* Mn₅Pd (#164), at the lattice parameters of Co₅Pd: DFT (PBEsol) (remark: doubtful) density of states within about 0.2 eV of the Fermi energy 1.292 states/eV per atom, spin polarization P close to the Fermi level 13.39 %, highest spin magnetic moment among all atomic sites 0.724 μ_B
* p-chloranil (C₆Cl₄O₂), biaxially strained by +0.75% in the (001) plane: r2SCAN+rVV10 volume 16.4 A^3/atom [experiment: unstrained C6Cl4O2 (P21/c): volume 16.71 Å³/atom (123 K, diffraction)]
* M-yttrium tantalate: DFT (PBEsol) total energy with respect to the P2/c structure 5.84 meV atom⁻¹
* L12 Ir₃Zr (#221), at p = 2 GPa: DFT (PBEsol) volume 15.1 A^3/atom [experiment: Ir3Zr (Pm-3m) at ambient pressure: volume 15.33 Å³/atom (diffraction)]
* S₂Se₆Sn₃W (#10): DFT-LDA density of states within about 0.4 eV of the Fermi energy 0.369 states/eV per atom
* Cu₂LaMgSb₂ (#164): WC volume 21.3 A^3/atom
* CoCuNb (#194): r2SCAN+rVV10 density of states within about 0.2 eV of the Fermi energy 0.671 states/eV per atom
* Pt3Ni3VSi2 (I-4m2), at 6 GPa: r2SCAN meta-GGA density of states within about 0.2 eV of the Fermi energy 0.446 states/eV per atom
* cubic antiperovskite HNa₃Se: DFT-LDA calculated lowest direct band-gap energy E_dir 3.054 eV
* CdHgTe₅Zn₃ (#160): Stillinger-Weber (force field) (remark: without LO-TO splitting) highest Γ-point phonon frequency 271 cm^-1
* FeNiPd (#63): PET-OMat-S (machine-learned potential) frequency of the lowest Γ-point optical mode (negative values denote imaginary frequencies) 144.9 cm^-1
* AuBa₂Ir (#160), biaxially strained by +2.4% in the (0001) plane: M06-SX calculated bandgap 0.00 eV